{"formula": "c-boron nitride", "measured": "volume 5.91 Å³/atom (diffraction)", "xc": "AM05", "volume [Å³ per atom]": 5.8}
{"formula": "rhombohedral bismuth iodide", "sg": "R-3, rhombohedral", "measured": "volume 42.23 Å³/atom (diffraction)", "xc": "r2SCAN-L", "volume [Å³ per atom]": 46.1}
{"formula": "BaTi4O9", "sg": "Pmmn", "xc": "RPBE", "volume [Å³ per atom]": 13.1}
{"formula": "zinc tungstate", "sg": "P2/c, monoclinic", "measured": "volume 11.03 Å³/atom (diffraction)", "xc": "rev-vdW-DF2", "volume [Å³ per atom]": 11.1}
{"formula": "potassium trihydrogen selenite", "sg": "Pbcn, orthorhombic", "xc": "vdW-DF3-opt2", "volume [Å³ per atom]": 12.8}
{"formula": "FeSO4", "sg": "Pnma", "measured": "volume 11.81 Å³/atom (293 K, diffraction)", "xc": "vdW-DF-cx", "volume [Å³ per atom]": 11.7}
{"formula": "rutile ZnF2", "sg": "P42/mnm", "measured": "volume 11.55 Å³/atom (diffraction)", "xc": "DFT-r2SCAN", "volume [Å³ per atom]": 11.5}
{"formula": "B11 ZrAg", "sg": "P4/nmm", "measured": "volume 19.85 Å³/atom (diffraction)", "xc": "DFT-HSE06", "volume [Å³ per atom]": 20.1}
{"formula": "CdCu2SiS4", "sg": "Pmn21, orthorhombic", "measured": "volume 19.24 Å³/atom (diffraction)", "xc": "RPBE", "volume [Å³ per atom]": 20.4}
{"formula": "SrNa2GeS4", "sg": "R3c, rhombohedral", "measured": "volume 23.15 Å³/atom (296 K, diffraction)", "xc": "HSEsol", "volume [Å³ per atom]": 22.8}
{"formula": "zinc blende cuprous chloride", "measured": "volume 19.90 Å³/atom (diffraction)", "xc": "vdW-DF3-opt2", "volume [Å³ per atom]": 19.3}
{"formula": "uranium monoxide", "sg": "Fm-3m, cubic", "measured": "volume 14.89 Å³/atom (diffraction)", "xc": "RPBE", "volume [Å³ per atom]": 14.7}
{"formula": "α-zirconium tungstate", "measured": "volume 17.44 Å³/atom (diffraction)", "xc": "DFT-HSE06", "volume [Å³ per atom]": 17.6}
{"formula": "ferric selenite", "sg": "P63/m, hexagonal", "measured": "volume 14.04 Å³/atom (293 K, diffraction)", "xc": "LAK", "volume [Å³ per atom]": 14.4}
{"formula": "L12 LaPd3", "sg": "Pm-3m", "measured": "volume 18.89 Å³/atom (diffraction)", "xc": "revPBE", "volume [Å³ per atom]": 19.4}
{"formula": "monoclinic germanium phosphide", "sg": "C2/m, monoclinic", "measured": "volume 20.75 Å³/atom (90 K, diffraction)", "xc": "r2SCANh", "volume [Å³ per atom]": 22.9}
{"formula": "cuprostibite (dicopper antimonide)", "measured": "volume 16.28 Å³/atom (diffraction)", "xc": "HSEsol", "volume [Å³ per atom]": 15.8}
{"formula": "Nb5Ge3", "sg": "I4/mcm", "xc": "PET-OMat (a learned potential that was trained on PBE), at its own relaxed structure and not DFT's", "volume [Å³ per atom]": 17.0}
{"formula": "anti-CdCl2-type diyttrium carbide", "measured": "volume 22.71 Å³/atom (diffraction)", "xc": "BEEF-vdW", "volume [Å³ per atom]": 23.1}
{"formula": "AgTi2", "sg": "I4/mmm, tetragonal", "xc": "PBE0", "volume [Å³ per atom]": 17.1}
{"formula": "orthorhombic silicon phosphide", "sg": "Cmc21, orthorhombic", "measured": "volume 20.64 Å³/atom (293 K, diffraction)", "xc": "LAK", "volume [Å³ per atom]": 22.0}
{"formula": "GaMnFe2", "sg": "Fm-3m, cubic", "xc": "optB86b-vdW", "volume [Å³ per atom]": 11.2}
{"formula": "Li3N", "sg": "P6/mmm", "measured": "volume 11.36 Å³/atom (diffraction)", "xc": "HSEsol", "volume [Å³ per atom]": 10.6}
{"formula": "PbAg7P3S12", "sg": "P21/c, monoclinic", "measured": "volume 21.37 Å³/atom (293 K, diffraction)", "xc": "r2SCAN-L", "volume [Å³ per atom]": 22.1}